{"formula": "RbClF2", "sg": "R-3m, no. 166", "xc": "SevenNet-l3i5 (machine-learned potential)", "remark": "doubtful: it relaxed to a cell whose proportions differ from the given one's by over 8%", "second-order elastic constant C44 [GPa]": 0.68, "νH": 0.383}
{"formula": "Mg2AgAlSe4", "sg": "I-42m", "case": "+1.6% biaxial strain in the (001) plane", "xc": "DFT (LDA)", "strain energy [meV per atom]": 1.866, "average in-plane stress (tensile positive) [GPa]": 0.768}
{"formula": "TiWV2Ge2", "sg": "P4mm, no. 99", "xc": "PET-MAD-S 1.6 (machine-learned potential)", "remark": "doubtful: the cell is unstable against strain in DFT", "K0 [GPa]": 180}
{"formula": "CuHg2AlSe2S2", "sg": "Fmm2, no. 42", "xc": "PBEsol+D3(BJ)", "formation enthalpy [eV per atom]": -0.45}
{"formula": "NbIr3", "sg": "P63/mmc", "xc": "MACE-MPA-0 (machine-learned potential)", "average volume per atom [Å³/atom]": 15.1, "expt.": "NbIr3 (Pm-3m): volume = 14.75 Å³/atom (diffraction)"}
{"formula": "Ba3Sr", "sg": "P-6m2, no. 187", "xc": "DFT-HSE06", "near-Fermi-level density of states (DOS, window half-width ≈ 0.2 eV) [states/eV per atom]": 1.242}
{"formula": "half-Heusler NbIrSn", "xc": "rSCAN", "formation enthalpy [eV per atom]": -0.64}
{"formula": "Lu3ScB8", "sg": "P6/mmm, no. 191", "case": "+2% (11-20) biaxial strain, out-of-plane dimension fixed", "xc": "DFT-r2SCAN", "nearest-neighbor distance averaged over all atoms [Å]": 2.109, "shortest B–neighbor distance in the first coordination shell [Å]": 1.836, "first-shell B bond distance (max.) [Å]": 1.926}
{"formula": "MgZnTe2", "sg": "I-42d, no. 122", "case": "+1% (110) biaxial strain, out-of-plane dimension fixed", "xc": "DFT-r2SCAN", "remark": "without LO-TO splitting", "ω_max(Γ) [cm^-1]": 254}
{"formula": "BeHgGe2P4", "sg": "I-4, no. 82", "xc": "MS0", "formation enthalpy [eV per atom]": -0.15}
{"formula": "TiW2N3", "sg": "R32, no. 155", "xc": "optB88-vdW", "remark": "doubtful: it includes the strain energy of another functional's geometry", "formation enthalpy [eV per atom]": -0.97}
{"formula": "CuAl2-type iron digermanide", "case": "pressurized to 9 GPa", "xc": "DFT-PBEsol", "remark": "without LO-TO splitting", "ω_max(Γ) [cm^-1]": 345}
{"formula": "Ca2AgAu4Sb3", "sg": "P-4m2, no. 115", "xc": "PET-MAD-S 1.6 (machine-learned potential)", "K0 [GPa]": 69}
{"formula": "NbRu3", "sg": "P63/mmc", "xc": "MACE-MPA-0 (machine-learned potential)", "formation enthalpy [eV per atom]": -0.15}
{"formula": "Rb2AgRhH6", "sg": "P-3m1, no. 164", "xc": "HSE12s", "calculated Eg [eV]": 3.44}
{"formula": "lithium hexafluorogermanate", "sg": "P-31m, no. 162", "xc": "DFT-r2SCAN", "lowest zone-center optical phonon frequency (negative if imaginary) [cm^-1]": 173.8, "average electronic part of the relative permittivity": 2.115, "directionally averaged long-wavelength refractive index": 1.454, "linear birefringence (e-ray index minus o-ray index)": 0.001}